HSE12 run on MgZn4Se2Te3 (R3m, no. 160) finished: calculated lowest direct band-gap energy E_dir = 1.871 eV
MS1 run on Sc4La (I4/m, no. 87) finished: DOS within ~0.2 eV of E_F = 1.683 states/eV per atom
PET-MAD-S 1.6+D3(BJ) (machine-learned potential) run on AuSbS2 (Cm) finished: formation energy from the elements = -0.1 eV atom⁻¹
rVV10 run on PbBi2S4 (R-3m, no. 166) finished: V/N = 27 Å³/atom [observed: PbBi2S4 (Pnma): volume = 25.03 Å³/atom (diffraction)]
r²SCAN run on HgI3 (C2, no. 5) finished: V/N = 45 Å³/atom
r²SCAN run on CdCo3Ge2 (P6/mmm, no. 191) finished: crystal density = 8.188 g/cm³, mean nearest-neighbour (NN) spacing = 2.438 Å, a-axis lattice constant = 5.202 Å, length of lattice vector c = 3.759 Å, ⟨d_NN⟩ (Cd site, 6-fold coordination) = 2.601 Å
GGA-PBEsol run on TiMoGe2Si2 (C2) finished: V/N = 14 Å³/atom
SevenNet-l3i5 (machine-learned potential) run on Ta2CoAl3 (R-3m, no. 166) (remark: without LO-TO splitting) finished: top zone-centre optical mode = 592 cm^-1
PET-OMAD-S (machine-learned potential) run on Cu3Au-type PtCu3 finished: formation energy from the elements = -0.1 eV atom⁻¹ [observed: formation enthalpy = -43.2 kJ/mol]
rev-vdW-DF2 run on Ti3GeN2 (P63/mmc) finished: DOS within ~0.4 eV of E_F = 0.467 states/eV per atom
r²SCAN run on TiMo3 (Immm) (remark: without LO-TO splitting) finished: top zone-centre optical mode = 302 cm^-1
GGA-PBEsol run on Fe2MnPd (Cmmm, no. 65) (remark: not the ground state) finished: net magnetization = 2.0 μ_B/atom